Simulation summary

1. Ta-Mn-Ru compound Ta3MnRu2 (P4/mmm), (110) surface plane, slab thickness = 4.3 Å: r2SCAN work function 4.5 eV
2. Y-Ti-Co compound YTi2Co2 (I4/mmm), cobalt-site nickel, sublattice concentration 1/10: PBEsol density of states within about 0.4 eV of the Fermi energy 0.830 states/eV per atom
3. barium calcium selenide BaCa3Se4 (P63/mmc), neutral calcium self-interstitial, calculated in a cell of 48 atoms: LDA (remark: doubtful) computed largest gap near EF 1.884 eV
4. Y2ScZn (P4mm), neutral C interstitial, 32-atom cell, from the pure elements: LDA (remark: doubtful: it includes the strain energy of another functional's geometry) formation energy -1.1 eV
5. CsScGeBr6 (P312), (11-20) surface, 10.5 Å film: SG4 conduction band minimum below the vacuum level 3.4 eV
6. Ni2Cu (I41/amd), (001) surface, 20.9 Å film: r2SCAN work function 4.8 eV
7. GaPSe3Te (P1), gallium-site aluminum, sublattice concentration 1/6: HSE06 computed largest gap near EF 1.797 eV, computed highest occupied to lowest unoccupied eigenvalue gap 1.797 eV
8. orthorhombic BeSiN2, beryllium-site bismuth, sublattice concentration 1/8: optB88-vdW total spin magnetic moment of the cell 0.985 μ_B, maximum site-projected spin moment 0.339 μ_B
9. Pd-Au-Ag compound PdAuAg4 (C2/m): HSE06 computed bandgap energy 0.0 eV
10. Ca-Pd-In compound CaPdIn5 (P4/mmm), neutral missing calcium atom, 28-atom supercell, elemental reference states: r2SCAN+SOC (remark: doubtful: it includes the strain energy of another functional's geometry) formation energy 2.0 eV
11. PbCO2Cl (110) surface (C2/m), slab thickness = 12.4 Å: BLYP computed smallest valence-to-conduction band gap at the same k-point 3.405 eV
12. rubidium gold chloride RbAuCl4 (C2/c): N12-SX computed largest gap near EF 3.507 eV, computed highest occupied to lowest unoccupied eigenvalue gap 3.507 eV; vs measured: optical gap 2.37 eV (layered ABX4 type, monoclinic, powder absorption spectroscopy)
13. titanium tungsten aluminum carbide Ti4WAl2C3 (R3m), neutral missing tungsten atom, calculated in a cell of 40 atoms: optPBE-vdW density of states within about 0.4 eV of the Fermi energy 0.373 states/eV per atom
14. Sc3SiC (Pm-3m), Al substituting for Si, 1 in 7: r2SCAN+SOC (remark: doubtful: it includes the strain energy of another functional's geometry) energy of substitution 0.3 eV
15. Hf4ZrS2Se8 (P3m1), hafnium-site tantalum (site 4 of 4), sublattice concentration 1/12: HSE06+D3(BJ) computed highest occupied to lowest unoccupied eigenvalue gap 0.000 eV
16. magnesium beryllium selenide MgBeSe2 (Cm), (010) surface plane, slab thickness = 3.8 Å: r2SCAN conduction band minimum below the vacuum level 2.6 eV
17. Y-Zn-Al compound YZn2Al2 (I4/mmm): r2SCAN density of states within about 0.4 eV of the Fermi energy 0.259 states/eV per atom
18. Sr-Mg-Ag compound SrMg2Ag, (001) film, slab thickness of about 13 Å: PBEsol+D3(BJ) (remark: doubtful) density of states within about 0.2 eV of the Fermi energy 0.560 states/eV per atom
19. scandium copper oxide ScCu2O4 (C2/c), scandium-site lutetium, sublattice concentration 1/4: r2SCAN+D3(BJ)-ATM (remark: doubtful: the cells may differ in a second way, such as a distortion that only some of them made, so their differences needn't come from the stated change) density of states within about 0.4 eV of the Fermi energy 0.193 states/eV per atom, degree of spin polarisation around EF 48.53 %, maximum site-projected spin moment 0.574 μ_B
20. Mg-Y-Cu compound MgYCu2 (Fm-3m), copper-site palladium, 12.5% Pd doping: M06-SX density of states within about 0.4 eV of the Fermi energy 0.494 states/eV per atom
21. silver aluminum oxide AgAlO2 (P63/mmc), aluminum-site cobalt, sublattice concentration 1/8: DD-RSH-CAM+SOC computed largest gap near EF 3.646 eV, computed highest occupied to lowest unoccupied eigenvalue gap 3.646 eV; vs measured: AgAlO2 (Pna21): optical gap 2.95 eV (at an unstated temperature, on a powder)
22. Mg2Cd4S4TeSe (Cm): r2SCAN-L electron effective mass 0.18 m_0
23. Ca-Co-Ni-Ga compound CaCoNi2Ga4 (R-3m): HSE06 (remark: doubtful: it includes the strain energy of another functional's geometry) ΔEf -0.3 eV atom⁻¹
24. Y2TeS (P63/mmc), sulfur-site selenium, sublattice concentration 1/8: MS-B86bl density of states within about 0.4 eV of the Fermi energy 0.324 states/eV per atom